Simulation summary

At the hybrid DFT (HSE06) level, La10Ag8ZnCu (I4/mmm) shows a density of states within about 0.4 eV of the Fermi level of 0.783 states/eV per atom.
According to DFT (r2SCAN), orthorhombic SnSiGe2 (Amm2, #38) has a calculated gap between filled and empty levels of 0.189 eV.
At the PET-OMat-S (machine-learned potential) level, a neutral Pd vacancy defect (site 3 of 3) in tetragonal Pd4Sr2GeAs3 (P-4m2, #115) (pure-element reservoirs, 30-atom supercell) shows a formation energy of 1.24 eV.
According to hybrid DFT (HSE06), the orthorhombic SnIn2Pd2RhY3(0 1 0) surface (Amm2, #38) (film 6.6 angstroms in thickness) (remark: doubtful: it includes the strain energy of another functional's geometry) has a surface energy of 1.39 J/m2.
In experiments on SnCu2S3 (Cc), the ionisation energy is 5.18 eV (powder, photoemission yield spectroscopy). According to DFT (r2SCAN), the orthorhombic SnCu2S3(0 1 0) surface (Imm2, #44) (film 17.1 angstroms in thickness) has an ionization energy of 4.85 eV.
According to DFT (r2SCAN), the tetragonal InNi2Np2(1 0 0) surface (P4/mbm, #127) (film 7.0 angstroms in thickness) (remark: not the ground state; doubtful: it includes the strain energy of another functional's geometry) has a surface energy of 1.41 J/m2.
According to MS1, the monoclinic Ag6Pt5(1 0 0) surface (C2/m, #12) (film 9.1 angstroms in thickness) (remark: doubtful: it includes the strain energy of another functional's geometry) has a surface energy of 1.68 J/m2.
At the DFT-PBEsol level, a Rb substitutional on Cs in tetragonal SnMgCs2Te4 (I-42m, #121) (1 of 8 replaced) shows a calculated widest gap near the Fermi level of 0.987 eV and a calculated gap between filled and empty levels of 0.987 eV.
At the hybrid DFT (HSE06) level, the cubic Nb3Ti(1 1 0) surface (Fm-3m, #225) (film 4.6 angstroms in thickness) shows a density of states within about 0.2 eV of the Fermi level of 1.108 states/eV per atom.
According to DFT-PBEsol, the orthorhombic In3Ir(0 1 0) surface (Pnma, #62) (film 12.5 angstroms in thickness) has a mean distance to the nearest neighbour of 2.720 Å, a distance between the film's outermost nuclei of 11.32 Å and a shortest distance between two atoms of 2.677 Å.
At the DFT (r2SCAN) level, a neutral S vacancy (site 3 of 3) in Gd3CuSnS7 (P63) (24-atom cell) shows a net spin moment of the cell of 42 μB and a largest spin moment on one atom of 6.777 μB.
According to AM05, a (001) slab of Ni2Co5 (≈11-Å-thick layer, film plane {210} in the underlying cubic frame, outermost Co exchanged for Ru) has a net magnetic moment of 1.31 μB/atom.